With PBE0@PBE, we obtain for Na4TeO5 in P-1 (biaxially strained by -3.6% in the (100) plane) a calculated minimum direct band gap of 4.689 eV.

With GW (G0W0 from PBE), we obtain for ordered Sn0.5Si0.5O2 in P21/c (biaxially strained by +2.4% in the (001) plane) a calculated minimum direct band gap of 3.805 eV.

With rev-vdW-DF2, we obtain for a two-dimensional structure of GeInSbSe4 a calculated minimum direct band gap of 0.552 eV.

Calculations on BaSrZr2O6 in R3m (biaxially strained by +1.5% in the (0001) plane) with HSE06@PBE yield a calculated minimum direct band gap of 5.011 eV.

Calculations on a two-dimensional structure of InS (-0.5% in-plane biaxial strain) with HSE06@PBE yield a calculated minimum direct band gap of 3.008 eV.

Calculations on ScGe2SbTe5 in P3m1 (biaxially strained by -2% in the (0001) plane) with rev-vdW-DF2 yield a calculated minimum direct band gap of 0.416 eV.

With DFT-LDA, we obtain for GeY2Sb2Te7 in P3m1 (-1.5% biaxial strain in the (0001) plane) a calculated minimum direct band gap of 0.604 eV.

Calculations on BN in Fmm2 (-3.6% biaxial strain in the (010) plane) with HSE06@PBE yield a calculated minimum direct band gap of 6.206 eV. Experiment gives BN (hexagonal (h-BN), P63/mmc) a smallest direct gap of 6.45 eV (film, doped, 300 K, photocurrent excitation spectroscopy).

Calculations on BaSrTi2O6 in P4mm with r2SCAN0 yield a calculated minimum direct band gap of 4.711 eV. In experiments on BaSrTi2O6 (alloy, Pm-3m), the smallest direct gap is 3.96 eV (film, optical transmittance).

Calculations on 4H-GeC in P63mc (-2% biaxial strain in the (0001) plane) with GFN1-xTB (tight binding) yield a calculated minimum direct band gap of 3.198 eV.

Calculations on 3R-MoS2 in R3m (under uniaxial strain of +0.8% in the [11-20] direction) with PBE+D3(BJ) yield a calculated minimum direct band gap of 1.715 eV.

With HSE06@PBE, we obtain for ordered Hf0.5Zr0.5O2 in Cmmm (under uniaxial strain of +1.6% in the [001] direction) a calculated minimum direct band gap of 5.660 eV.

With HSE06 hybrid DFT, we obtain for YSc2InN4 in P4mm (under 2.5 GPa pressure) a calculated minimum direct band gap of 1.439 eV.

With LAK, we obtain for Zn3GeO4 in R3m a calculated minimum direct band gap of 1.431 eV.

Calculations on ordered MoSe0.5Te1.5 in P-6m2 (biaxially strained by -3% in the (0001) plane) with HSE06@PBE yield a calculated minimum direct band gap of 1.038 eV.

With GW (G0W0 from PBE), we obtain for 2H-WTe2 a calculated minimum direct band gap of 1.378 eV.

With PBE0@PBE, we obtain for ordered Ge1.5Si1.5N4 in R3 (biaxially strained by +2.25% in the (0001) plane) a calculated minimum direct band gap of 4.499 eV.

Calculations on InAlPAs in Pm with r2SCAN meta-GGA yield a calculated minimum direct band gap of 1.594 eV.

With r2SCAN+rVV10, we obtain for AlGaN2 in P3m1 a calculated minimum direct band gap of 3.393 eV.

With DFT (PBE), we obtain for InAlPSb in Pmm2 a calculated minimum direct band gap of 0.164 eV.

With rev-vdW-DF2, we obtain for LaYO3 in P3m1 (biaxially strained by -3.6% in the (0001) plane, cell otherwise fixed) a calculated minimum direct band gap of 4.450 eV.

Calculations on MoWO6 in Amm2 (-0.8% biaxial strain in the (001) plane) with HSE06@PBE yield a calculated minimum direct band gap of 3.111 eV.

With HSE06@PBE, we obtain for InGaAl2N4 in P-42m a calculated minimum direct band gap of 3.259 eV.

Calculations on cubic perovskite PbSnO3 in Pm-3m with MS2 yield a calculated minimum direct band gap of 2.989 eV. When PbSnO3 (Fd-3m) is measured, the band gap is 2.8 eV (powder, UV-vis diffuse reflectance).

Calculations on InScO3 in P63/mmc with DFT (PBE) yield a calculated minimum direct band gap of 2.222 eV.

With HSE06@PBE, we obtain for Cd2SSe in P3m1 (-4.5% biaxial strain in the (0001) plane, other dimensions held) a calculated minimum direct band gap of 1.701 eV.

With HSE06@PBE, we obtain for β-GaS in P63/mmc a calculated minimum direct band gap of 2.438 eV. Experimentally, it has a smallest direct gap of 2.8 eV (298 K, approximate one-photon absorption edge).

With HSE06@PBE, we obtain for BaSnN2C2S2Cl2 in Pm (biaxially strained by +1.6% in the (001) plane, cell otherwise fixed) (remark: doubtful: the step to a band edge, which was taken from another method's bands, may not hold here) a calculated minimum direct band gap of 3.824 eV.

Calculations on K2Li3GaO4 in P21/c (biaxially strained by +1.6% in the (001) plane) with DFT (PBE) yield a calculated minimum direct band gap of 3.336 eV.

With DFT (PBE), we obtain for Mg2SnSiO6 in R3 (keeping the Mg2GeSiO6 lattice) a calculated minimum direct band gap of 4.027 eV.

Calculations on ordered In0.5Ga0.5N in P3m1 (biaxially strained by -1% in the (0001) plane) with GW (G0W0 from PBE) yield a calculated minimum direct band gap of 0.537 eV. As measured, In0.5Ga0.5N (alloy, wurtzite, P63mc) has a band gap of 1.75 eV (film, 295 K, optical absorption).

Calculations on a two-dimensional structure of Mo4S3O5 with PBE0@PBE yield a calculated minimum direct band gap of 3.204 eV.